Calculated properties

formula	symmetry	system	expt.	functional	average volume per atom [Å³ per atom]
Ni3Ag3In2	R3m	at 3 gigapascals	-	r2SCAN meta-GGA	15.1
LiMg6GaO8	P4/mmm	-1% uniaxial strain along [110]	-	CHGNet 0.3.0 (machine-learned potential)	9.5
magnesium sulphide (MgS)	P6_3mc	(0001) biaxial strain, ε = +2.4%	unstrained MgS (Fm-3m): volume = 17.61 Å³/atom (diffraction)	PET-OMAD-S+D3(BJ) (machine-learned potential)	22.3
ScIn2GaO6	R3	under uniaxial strain of -1% in the [1-100] direction	-	SevenNet-l3i5+D3(BJ) (machine-learned potential)	11.9